First-principles data

a SrAl₂TiO₆(100) slab (C2/c, no. 15) (film 7.8 angstroms in thickness) was studied in hybrid DFT (HSE06), where its electron affinity χ equals 1.91 eV.
Within DFT-PBEsol, Ga₂Al₂B₃As₇ (I4̄m2, no. 119) is found to have a C13 of 60.57 GPa, a C33 of 171.4 GPa, a C44 of 67.82 GPa, a νH of 0.237 and an empirical-model Hv of 8.817 GPa.
SrSiBi₂O₈ (P3̄, no. 147) was studied in DFT (r2SCAN), where its max. Γ phonon freq. (computed cell) equals 746.9 1/cm.
a KCaAs(100) slab (P4/nmm, no. 129) (film 12.7 angstroms in thickness) was studied in hybrid DFT (HSE06), where its ⟨dNN⟩ equals 3.013 Å, its height difference between the highest and lowest nuclei in the film equals 10.27 Å and its minimum distance between any two atoms equals 2.813 Å.
Within DFT-PBEsol, a Hf₂N₂O(010) slab (P2₁/m, no. 11) (film 3.4 angstroms in thickness) is found to have an ionization potential (IP) of 4.95 eV.
A neutral rhodium monovacancy (site 3 of 3) in Mo₃Rh₅ (Amm2, no. 38) (32-site supercell) was studied in DFT (r2SCAN), where its density of states within about 0.4 eV of the Fermi energy equals 0.809 states/eV per atom.
Within DFT (r2SCAN), an Au₃CuIn(001) slab (P2₁/c, no. 14) (film 12.5 angstroms in thickness) is found to have an E_vac − EF of 4.55 eV.
Within r2SCAN+D3(BJ), a two-dimensional structure of ZrBrCl (R3m, no. 160) (3L) is found to have a direction-averaged hole mass mh (harmonic mean) of 0.450 m_e.
Within hybrid DFT (HSE06), a TiCuAl₂(112̄0) slab (R3̄m, no. 166) (film 7.1 angstroms in thickness) is found to have a computed energy gap of 0.00 eV.
A zinc atom occupying an arsenic lattice site in BaRh₂SnAs (I4mm, no. 107) (1 out of 5) was studied in PET-OMat-S (machine-learned potential), where its substitution energy E_sub equals 1.27 eV.
Experiment gives TiO2 (Pbcn) a band gap of 3.18 eV (powder, nanostructure, valence-loss EELS and UV-VIS diffuse reflectance). Within r2SCAN+D3(BJ)-ATM, Lu substituting for Ti in TiO2-II (Pbcn) (1 in 16) (remark: doubtful: the moment doesn't fit the electron count, so bands are partly filled on this k-mesh) is found to have a computed width of the largest electronic gap close to EF of 3.046 eV and a computed HOMO-LUMO energy gap ΔEHL of 0.000 eV.
Within hybrid DFT (HSE06), La₂MnRh₄Ge₃ (P4̄m2, no. 115) (remark: not the ground state) is found to have a density of states within about 0.4 eV of the Fermi energy of 0.432 states/eV per atom, a spin polarization ratio near the Fermi energy of -0.48 % and a largest on-site spin moment of 4.265 μB.
The (010) surface of AgCdAlTe3 (Cm) (6.6 Å film) was studied in r2SCAN+D4, where its specific surface energy equals 0.38 J/m2.
Within DFT (r2SCAN), a silicon atom occupying a nitrogen lattice site (6-fold site) in ZnWN₂ (P6₃mc, no. 186) (doped with 6.25% silicon) is found to have a unit-cell parameter a of 2.968 Å, a c-axis length of 11.58 Å, an average bond length at the dopant site (6 nearest neighbors) of 2.333 Å and an atomic volume change ΔΩ/Ω0 of 3.976 %.
Within DFT (r2SCAN), a neutral thallium monovacancy in LiScTl₂F₆ (Fm3̄m, no. 225) (40-site supercell) is found to have an average outward displacement of the defect's nearest neighbors of 0.062 Å and a largest atomic shift in the host crystal of 0.142 Å.
Within DFT-PBEsol, ordered AgAl₀.₅Ga₀.₅S₂ (I4̄, no. 82) is found to have a static relative permittivity of 9.1.